First-principles data

InGa3Al2P2As4 (Pm) was studied in DFT-PBEsol, where its V/N equals 22.7 A^3/atom.

Within DFT-r2SCAN, Mg2Cd2ZnHgTe6 (C2) is found to have a V/N of 33.6 A^3/atom.

NaBiTe2 (#166) was studied in DFT-PBE, where its V/N equals 33.6 A^3/atom.

BaSrCoNiO5 (#47) was studied in WC, where its V/N equals 12.5 A^3/atom.

GeSn3O8 (R3m) was studied in MACE-MPA-0 (machine-learned potential), where its V/N equals 27.7 A^3/atom.

AuAg (#166) was studied in MACE-MPA-0 (machine-learned potential), where its V/N equals 18.0 A^3/atom.

WTiS4 (#74) was studied in DFT-r2SCAN, where its V/N equals 18.7 A^3/atom.

Y2InN3 (P4/mmm) was studied in DFT-r2SCAN, where its V/N equals 14.1 A^3/atom.

MgZnO2 (#65) was studied in SevenNet-l3i5 (machine-learned potential), where its V/N equals 12.9 A^3/atom.

Within PET-OMAD-S (machine-learned potential), InAlS3 (#155) is found to have a V/N of 19.5 A^3/atom.

Within DFT-PBEsol, Au2AgSn (#63) is found to have a V/N of 18.6 A^3/atom.

rock-salt SrS was studied in LAK, where its V/N equals 28.0 A^3/atom. When SrS (Fm-3m) is measured, the volume is 27.27 Å³/atom (diffraction).

HfZrSn2S8 (Pm) was studied in PET-OMat-S+D3(BJ) (machine-learned potential), where its V/N equals 22.3 A^3/atom.

Within DFT-PBE, rutile TiO2 (#136) is found to have a V/N of 10.7 A^3/atom. As measured, TiO2 (P42/mnm) has a volume of 10.41 Å³/atom (diffraction).

InAlAsSb (#160) was studied in DFT-PBEsol, where its V/N equals 28.4 A^3/atom.

Mg6SiSn2 (#71) was studied in PBEsol+D3, where its V/N equals 23.8 A^3/atom.